Calculated properties

orthorhombic Al6Pd5 (space group Immm)
functional: DFT-r2SCAN
bulk resistivity at room temperature: 14 μΩ·cm

orthorhombic Sc4SiS2 (space group Cmc21)
functional: DFT-r2SCAN
volume per atom: 19 Å^3/atom

Sc4TaRu5 (space group P4/mmm)
functional: DFT-r2SCAN
ρ_calc: 8.90 g/cc
signed distance to the hull of all other phases (positive above): 18 meV atom⁻¹
cohesive energy per atom: 6.18 eV per atom
total density of states (TDOS) at EF: 0.49 per eV per atom

monoclinic BiGd3O3 (space group C2/m)
functional: DFT-r2SCAN
magnetization M: 0.0 Bohr magnetons per atom

rhombohedral GdKS2 (space group R-3m)
functional: Boltzmann equation in r2SCAN
remark: without scattering by spins
ratio of largest to smallest principal lattice thermal conductivity at 300 K from the phonon Boltzmann equation at the r²SCAN level: 2.24
smallest eigenvalue of the κL tensor at 300 K (r2SCAN-BTE): 2.35 W/mK
κl,avg (300 K, phonon BTE, r2SCAN): 4.28 W/mK

ZnSnAsP (space group Cc), (111) surface
functional: r2SCAN+rVV10
surface energy σ: 1.0 J/m2

tetragonal lithium gallium selenide (space group I-42d)
functional: DFT-r2SCAN
volume per atom: 23 Å^3/atom
measured: LiGaSe2 (Pna21): volume 22.98 Å³/atom (diffraction)

HoRh3Si7 (space group R-3c)
functional: r2SCAN+rVV10
ΔEf: -0.7 eV per atom

orthorhombic GaPtSr2 (space group Amm2)
functional: DFT-r2SCAN
G: 17 GPa
E-modulus: 44 GPa

Th2S3-type titanium(III) oxide
functional: DFT-HSE06
theoretical band-gap energy: 0.8 eV
measured: Ti2O3 (corundum, R-3c): band gap 0.1 eV (earlier experiment)

cubic Pt2Te (space group Fm-3m)
functional: r2SCAN+rVV10
a-axis plasma energy ħω_p: 5.51 eV
plasma frequency along the b axis: 5.51 eV
plasma frequency for light polarized along c: 5.51 eV
ħω_p (largest principal component): 5.51 eV

TiV2C3 (space group C2/m)
functional: DFT-r2SCAN
ρ_calc: 5.55 g/cc
signed distance to the hull of all other phases (positive above): 44 meV atom⁻¹
cohesive energy per atom: 6.83 eV per atom
total density of states (TDOS) at EF: 0.46 per eV per atom

monoclinic Mo2SbAs3O12 (space group Pm), temperature: 900, bands: hse06, carriers: electrons, doping: 19
functional: strained cells' stresses (r2SCAN)
input longitudinal modulus for the AMSET calculation: 90 GPa

In3AsSe6 (space group P-1)
functional: r2SCAN+rVV10
r2SCAN phonon thermal conductivity in the a direction at 300 K from Boltzmann transport theory: 1.33 W/mK
κph(300 K) parallel to b from the Peierls–Boltzmann equation at the r²SCAN level: 0.87 W/mK
κL,c(300 K) from DFT (r2SCAN) + phonon BTE: 0.63 W/mK
phonon mean free path at 50% cumulative lattice thermal conductivity at 300 K (BTE, r2SCAN): 11.4 nm
average LTC at 300 K excluding isotope scattering, from r2SCAN Boltzmann transport calculations: 0.91 W/mK
four-phonon contribution to the total scattering rate of heat-carrying phonons at 300 K (BTE, r2SCAN): 9.0 %

Tb2PbTe (space group I41/amd)
functional: DFT-HSE06
ΔEf: -1.2 eV per atom

hexagonal Ge3Sb2O9 (space group P63/m)
functional: HSE06+D3
magnetization M: 0.0 Bohr magnetons per atom

β-dicalcium silicate
functional: DFT-HSE06
theoretical band-gap energy: 6.6 eV

monoclinic CdHg2S3 (space group Cc)
functional: r2SCAN's bands fitted to HSE06's (with spin-orbit coupling)
HSE06+SOC band gap of the bands used: 0.94 eV

rhombohedral InSbTe2 (space group R3m)
functional: HSE06+D3
Γ_4ph/Γ_total of heat-carrying modes (300 K, BTE, HSE06): 12.8 %
phonon mean free path at 50% cumulative lattice thermal conductivity at 300 K (BTE, HSE06): 4.8 nm

cubic InCuPdHf (space group F-43m), wavelength: 555, thickness: 200
functional: PBEsol, from the optical spectrum
Drude plasma frequency: 4.18 eV

tetragonal Nb4N3
functional: DFT-r2SCAN
G: 156 GPa
E-modulus: 398 GPa

tetragonal zirconium oxysulfide (space group P4/nmm)
functional: DFT-HSE06
theoretical min. direct gap: 1.63 eV

orthorhombic FeMg3Ge2O8 (space group Pmc21)
functional: r2SCAN+U
G: 63 GPa
E-modulus: 163 GPa

chalcopyrite AgGaSe2 (space group I-42d)
functional: HSEsol
volume per atom: 24 Å^3/atom
measured: volume 24.42 Å³/atom (diffraction)